Simulation summary

compound; space group; system; functional; result; observed
Hf₂ZrCN₂(001) surface; I4/mmm; thickness t = 13.9 Å; PBE+rVV10L; density of states within about 0.2 eV of the Fermi level 0.261 states/eV per atom; -
VMoN₂; P6₃/mmc; -; PBE; density of states within about 0.2 eV of the Fermi level 0.427 states/eV per atom; -
Ni₃In₂Bi₂; C2/m; -; vdW-DF-C09; density of states within about 0.2 eV of the Fermi level 0.533 states/eV per atom; -
TaSiC₂; -; (112̄0) thin film, around 10 Å in thickness, indices relative to the ordered structure's axes, outermost Ta exchanged for Nb; PBEsol; density of states within about 0.2 eV of the Fermi level 0.263 states/eV per atom; -
rock-salt TiC(110) surface; Fm3̄m; thickness t = 9.1 Å; PBEsol; density of states within about 0.2 eV of the Fermi level 0.393 states/eV per atom; -
fcc Co; -; -; PBEsol; "density of states within about 0.2 eV of the Fermi level 1.123 states/eV per atom; mean Fermi velocity 3.851 10⁵ m/s; spin polarisation near the Fermi level -73.16 %; largest spin moment on one atom 1.691 μB"; Co (cubic close-packed (fcc), nanocrystalline, Fm-3m): ordered moment 1.8 μB (film, 21.6 nm, for Co, 300 K, SQUID magnetometry)
Sc₂SeTe₂; R3̄m; 2D form, N = 2 layers; LDA; density of states within about 0.2 eV of the Fermi level 0.126 states/eV per atom; -
ordered PtSSe₀.₅Te₀.₅; P3m1; -; PBE+D3(BJ); density of states within about 0.2 eV of the Fermi level 0.264 states/eV per atom; -